DFT results

Compound & Symmetry & Case & experiment & Theory & Remark & Total magnetic moment per atom [μB per atom] \\
\hline
ReFe$_{6}$Ba$_{4}$O$_{16}$ & C2, monoclinic & - & - & r2SCAN & - & 0.04 \\
spinel Rh$_{2}$MnO$_{4}$ & - & - & - & LDA+U & - & 0.00 \\
CoRu & Pm$\bar{3}$m, cubic & - & - & LDA & - & 0.70 \\
MgNiFe4O8 & R3m & -0.8% biaxial strain in the (0001) plane & MgNiFe4O8 (alloy, Fd-3m): saturation moment per atom = 0.2132 μB (nanostructure, 5 K, SQUID saturation magnetization) & r2SCAN & not the ground state & 1.57 \\
Ba$_{2}$AsVO$_{6}$ & Pm, monoclinic & constrained to the Ba$_{2}$SbVO$_{6}$ lattice & - & r2SCAN & doubtful: the k-mesh, or the interpolation on it, may be too coarse & 0.07 \\
VCs$_{2}$F$_{6}$ & Cmcm, orthorhombic & - & - & r2SCAN & - & 0.11 \\
RhNiLiF$_{6}$ & P4$_{2}$nm, tetragonal & - & - & PBE+U & - & 0.22 \\
Ni$_{2}$MgO$_{3}$ & P$\bar{3}$m1, trigonal & -1% (0001) biaxial strain & - & PBEsol & - & 0.67 \\
FeNi & C2/m, monoclinic & -1.5% (100) biaxial strain & unstrained Fe0.5Ni0.5 (alloy, Fm-3m): saturation moment per atom = 1.69 μB (experimental value quoted from Swartzendruber et al.) & PBEsol & - & 1.63 \\
CrNbN$_{2}$ & P$\bar{6}$m2, hexagonal & - & - & r2SCAN & - & 0.23 \\
MnLaSi$_{2}$ & Cmcm, orthorhombic & -1% (010) biaxial strain & MnLaSi2 (Cmcm): net moment = 0.45 μB/atom (extrapolated to infinite field, at 4.2 K, by magnetic measurements, on a polycrystal) & PBEsol & - & 0.46 \\
Cr$_{2}$TiLa$_{4}$O$_{12}$ & R$\bar{3}$, rhombohedral & - & - & PBE+U & - & 0.00 \\
GeCrTe$_{3}$ & - & nanosheet, under an in-plane biaxial strain of +1% & - & PBE & - & 0.60 \\
NiFe$_{2}$Mn & P3m1, trigonal & - & - & PBE & doubtful & 0.51 \\
CuGaSn2O6 & Pmm2 & - & - & PBE+U & - & 0.02 \\
MnCdTe$_{2}$ & Cm, monoclinic & +0.75% (001) biaxial strain & - & PBE & - & 0.00 \\
MnCoPt6 & P4mm & +1% uniaxial strain along [100] & - & PBEsol & - & 0.00 \\
Mn$_{2}$Cu$_{3}$AgF$_{12}$ & Cmmm, orthorhombic & - & - & PBE+U & - & 0.33 \\
Ti$_{2}$TaBa$_{3}$O$_{9}$ & P4/mmm, tetragonal & -4.5% [100] uniaxial strain, lateral dimensions fixed & - & PBE & - & 0.00 \\
TiBr$_{3}$ & - & nanosheet, uniaxial ε = +0.75% along the shortest lattice translation & - & PBE & - & 0.25 \\
AlRuLa$_{2}$O$_{6}$ & R$\bar{3}$, rhombohedral & -1% [0001] uniaxial strain & - & r2SCAN & - & 0.10 \\
BiSbNi2O6 & R3 & - & - & r2SCAN & - & 0.00 \\
Fe3Co2Ni & P2/m & +2% biaxial strain in the (100) plane & - & PBEsol & - & 2.08 \\
TiCoO$_{3}$ & R$\bar{3}$, rhombohedral & +3% (10$\bar{1}$0) biaxial strain & - & PBE0 & - & 0.60 \\